## Fe₈NiPt₇ (space group P4/mmm)
r²SCAN results
shear modulus μ: 87 GPa
elastic modulus: 230 GPa

## RuSF₂ (space group P2₁/c)
r²SCAN+rVV10 results
remark: the magnetic order is undecided
maximum local moment m_max: 1.10 Bohr magnetons
magnetisation μ_0M: 0.00 T
abs(P(E_F)): 0.00 %
E(lowest non-FM order) − E(FM): -4.7 meV per magnetic atom

## GaV₂O₅ (space group C2/c)
r²SCAN+U results
bulk modulus B_0: 155 GPa

## VWCu₂ (space group P2₁/m)
r²SCAN results
calculated density: 11.47 g/cm^3
formation energy ΔE_cp relative to the most competing phases: 29 meV per atom
cohesive energy: 5.12 eV per atom
DOS(E_F): 0.53 per eV per atom

## KFeO₂ (potassium ferrite) (space group Pbca)
r²SCAN+U results
formation energy from the elements: -1.80 eV per atom
lab value: formation enthalpy -691 kJ/mol (298 K, thermochemical tables)

## ScSbSe2 (space group Pmc21), no spin
r²SCAN+rVV10 results
calculated density: 4.91 g/cm^3
cohesive energy: 4.35 eV per atom

## ZrTiVCrGe₂ (space group P2₁/m), (210) slab
r²SCAN results
electron work function: 4.39 eV

## Al₂SnAs₂ (space group Amm2)
r²SCAN+rVV10 results
volume per atom: 24.2 Å³ per atom

## LiBC (lithium borocarbide) (space group P6₃/mmc)
diffusion Monte Carlo on cohesion (with LDA's fixed nodes, against r²SCAN) results
diffusion Monte Carlo correction to the cohesive energy: -0.05 eV per atom

## CaMgO2 (space group Pmmn)
r²SCAN results
shear modulus μ: 93 GPa
elastic modulus: 226 GPa

## Ti₂Co₃RhIn₂ (space group P4/nmm)
r²SCAN results
bulk modulus B_0: 159 GPa

## PrH₃ (praseodymium trihydride) (space group C2/m), (111̄) slab
r²SCAN results
surface energy γ: 0.61 J m⁻²

## ordered Mg₀.₅Zn₀.₅S (space group P2₁/c)
r²SCAN+rVV10 results
magnetic moment: 0.00 μB/atom

## LaNi₂O₃(NO₂) (space group P1̄)
r²SCAN+U results
theoretical band gap: 0.11 eV

## Ca4NiO5 (space group Pmc21)
HSE06 results
remark: the magnetic order is undecided
maximum local moment m_max: 1.71 Bohr magnetons
magnetisation μ_0M: 0.00 T
E(lowest non-FM order) − E(FM): -13 meV per magnetic atom

## ordered AlSb₀.₈P₀.₂ (space group Cmc2₁)
r²SCAN+rVV10 results
formation energy from the elements: -0.30 eV per atom